Simulation summary

r2SCAN+U run on monoclinic CeYCl3 (C2/m) finished: calculated band gap = 0.63 eV
r²SCAN run on Hf2Zr3Rh2 (C2/m) finished: calculated band gap = 0.00 eV
HSE06 run on orthorhombic C3H8CoN2O6 (P212121) finished: calculated band gap = 4.83 eV
HSE06 run on orthorhombic BiCuPdTe3 (P212121) finished: calculated band gap = 0.65 eV
r²SCAN run on orthorhombic ZrZnGaAl (Pmmm) finished: calculated band gap = 0.00 eV
r²SCAN run on Na2Ca3Ta2O9 (R32) finished: calculated band gap = 4.24 eV
GW (G0W0 from r2SCAN) run on monoclinic Hf3O3N2 (Cm) finished: calculated band gap = 4.92 eV
HSE06 run on rhombohedral TlNpBr6 (R-3) finished: calculated band gap = 1.24 eV
r2SCAN+rVV10 run on PaIBr (C2/m) finished: calculated band gap = 0.27 eV
HSE06 run on Sb2Te5 (C2/m) finished: calculated band gap = 0.64 eV
r²SCAN run on KV3O8 (P21/m) finished: calculated band gap = 2.31 eV [measured: band gap 1.91 eV (powder, diffuse reflectance)]
HSE06 run on trigonal PdSnF6 (P-31c) finished: calculated band gap = 4.19 eV
r²SCAN run on rhombohedral AgBi2RuO6 (R3) finished: calculated band gap = 0.75 eV
HSE06 run on rhombohedral Y2NiTe (R3m) finished: calculated band gap = 0.00 eV
r²SCAN run on tetragonal MgAg4Au4 (I4/mmm) finished: calculated band gap = 0.00 eV
GW (G0W0 from r2SCAN) run on triclinic Ca2V2O7 (P-1) finished: calculated band gap = 5.17 eV [measured: band gap 2.67 eV (powder, UV-visible absorption edge)]
HSE06 run on trigonal NaCaLaCl6 (P-31c) finished: calculated band gap = 6.16 eV
r²SCAN run on PdGeF6 (P-31c) finished: calculated band gap = 2.50 eV
r²SCAN run on BaMg5In2 (Immm) finished: calculated band gap = 0.00 eV
r²SCAN run on trigonal Sc2Pd3Sn (P-3m1) finished: calculated band gap = 0.00 eV
HSE06 run on C4H4O4Br2 (C2/c) finished: calculated band gap = 5.08 eV
HSE06 run on cubic PmRhTe (F-43m) (remark: 4f levels left out) finished: calculated band gap = 1.20 eV
HSE06 run on C12H14Cl2N2Zn (C2/c) finished: calculated band gap = 4.89 eV
r²SCAN run on orthorhombic SrAu2In4 (Cmmm) finished: calculated band gap = 0.00 eV